First-principles data

InAl3O6 (space group Cm)
functional: r²SCAN
theoretical E_g (direct): 4.260 eV

wurtzite ZnO (space group P63mc), +3% shear strain between [11-20] and [0001]
functional: HSE06@PBE
theoretical E_g (direct): 2.640 eV
observed: unstrained ZnO (P63mc): band gap = 3.4 eV

MgZn3O4 (space group P3m1), +4.5% uniaxial strain along [0001]
functional: GGA-PBE
theoretical E_g (direct): 1.118 eV
observed: MgZn3O4 (alloy, P63mc): band gap = 3.83 eV (film, optical absorption)

W2Mo2Se7Te (space group Pm), +2% biaxial strain parallel to (001), zero out-of-plane strain
functional: PBE0@PBE
theoretical E_g (direct): 2.124 eV

ordered Sn0.5Ge0.5O, ultrathin sheet, +2.4% uniaxial strain along the shortest lattice vector, other dimensions fixed
functional: HSEsol
theoretical E_g (direct): 4.022 eV

NaAgO (space group I4/mmm), I-4m2 symmetry prior to optimization
functional: LAK
theoretical E_g (direct): 1.875 eV

Sc4AlN5 (space group Immm)
functional: r²SCAN
theoretical E_g (direct): 1.165 eV

ZrMo2O8, sheet, +3.2% uniaxial strain in its plane, at right angles to a shortest lattice vector
functional: PBE+U
theoretical E_g (direct): 3.480 eV